First-principles data

Calculations on SnSi7 [Pmm2] with GFN1-xTB (tight binding) (remark: without LO-TO splitting) yield a highest Γ-point phonon frequency of 465 1/cm.
Calculations on RuZrBa2O6 [P4/mmm] with SevenNet-0 (machine-learned potential) (remark: not the ground state; without LO-TO splitting) yield a highest Γ-point phonon frequency of 621 1/cm.
With MACE-MPA-0 (machine-learned potential), we obtain for Nb3Mn3YGe6 [P6mm] (remark: without LO-TO splitting) a highest Γ-point phonon frequency of 299 1/cm.
Calculations on AlGaP2 [Pmn2_1] (-1.5% (001) biaxial strain) with PBEsol (remark: without LO-TO splitting) yield a highest Γ-point phonon frequency of 453 1/cm.
With LDA, we obtain for Ba2ZnN2 [I4/mmm] (remark: without LO-TO splitting) a highest Γ-point phonon frequency of 655 1/cm.
With PBE, we obtain for Ti2SrPbO6 [P4mm] (remark: without LO-TO splitting) a highest Γ-point phonon frequency of 773 1/cm.
Calculations on wurtzite magnesium monoxide (+0.8% [0001] uniaxial strain) with PBEsol (remark: without LO-TO splitting) yield a highest Γ-point phonon frequency of 519 1/cm. In the lab, unstrained MgO (rocksalt, Fm-3m) shows a highest zone-centre phonon of 396 cm⁻¹ (single crystal, 300 K, infrared spectroscopic ellipsometry).
With PET-OMat-S (machine-learned potential), we obtain for Hf2LuKSe6 [Amm2] (remark: without LO-TO splitting) a highest Γ-point phonon frequency of 253 1/cm.